1. Al5N2P2Sb in #160, +0.75% uniaxial strain along [11-20]: r2SCAN meta-GGA mean atomic volume 17.4 Å³/atom
2. LaYPtCu in Amm2: PET-MAD-S 1.6 (machine-learned potential) mean atomic volume 23.5 Å³/atom
3. Mg3CdTeS3 in R3m, -0.5% uniaxial strain along [11-20]: r2SCAN meta-GGA mean atomic volume 25.7 Å³/atom
4. BaZnGe in P63/mmc: HSE06 hybrid DFT mean atomic volume 28.0 Å³/atom [experimental value: volume = 27.68 Å³/atom (diffraction)]
5. gamma′-TiNi3: PET-OMat-S (machine-learned potential) mean atomic volume 11.7 Å³/atom [experimental value: TiNi3 (P63/mmc): volume = 11.67 Å³/atom (diffraction)]
6. Ba3SrAg4S6 in #8: r2SCAN meta-GGA mean atomic volume 25.2 Å³/atom
7. BaMg2O3 in #71, -0.8% biaxial strain in the (100) plane: DFT (PBEsol) mean atomic volume 13.0 Å³/atom
8. ZrIr2Zn in #123: vdW-DF3-opt1 mean atomic volume 15.4 Å³/atom
9. Cs2SrPb2Se4 in C2/m, -1% biaxial strain in the (001) plane: r2SCAN+rVV10 mean atomic volume 35.4 Å³/atom
10. Cs2MgH4 in #139: PET-OMat-S (machine-learned potential) mean atomic volume 20.2 Å³/atom [experimental value: Cs2MgH4 (Pnma): volume = 23.59 Å³/atom (diffraction)]
11. NbRh in #221: optPBE-vdW mean atomic volume 16.4 Å³/atom [experimental value: NbRh (P4/mmm): volume = 15.38 Å³/atom (diffraction)]
12. PtPdSe4 in #12, +0.75% biaxial strain in the (100) plane: rVV10 mean atomic volume 21.5 Å³/atom
13. TaPd in #129, +3% biaxial strain in the (001) plane: r2SCAN meta-GGA mean atomic volume 16.9 Å³/atom
14. Ga5N2As2Sb in #160, +2% biaxial strain in the (0001) plane: BEEF-vdW mean atomic volume 20.9 Å³/atom
15. LiS in P-6m2: PET-MAD-S 1.6 (machine-learned potential) mean atomic volume 17.0 Å³/atom
16. In4NSbPAs in #8, +1.5% uniaxial strain along [010]: DFT (PBEsol) mean atomic volume 25.1 Å³/atom
17. silver niobate in #167: r2SCAN meta-GGA mean atomic volume 12.1 Å³/atom [experimental value: AgNbO3 (Pbcm): volume = 12.15 Å³/atom (292 K, diffraction)]
18. Mg2Hg2RhNi in #5: DFT-LDA mean atomic volume 18.6 Å³/atom
19. YLaNi4Ga2 in #187: r2SCAN+rVV10 mean atomic volume 17.1 Å³/atom
20. PtTe in #63: HSE12 mean atomic volume 21.5 Å³/atom [experimental value: PtTe (P63/mmc): volume = 19.93 Å³/atom (diffraction)]
21. Ga4BAs5 in #160: r2SCAN meta-GGA mean atomic volume 21.0 Å³/atom
22. Ba3Sc4O9 in #166: rigid-ion Morse (force field) mean atomic volume 14.6 Å³/atom
23. ZrAuAg4 in #191: r2SCAN meta-GGA mean atomic volume 18.2 Å³/atom
24. Ag8CuNi in Cmmm, -1.5% biaxial strain in the (001) plane: PET-OMAD-S (machine-learned potential) mean atomic volume 15.3 Å³/atom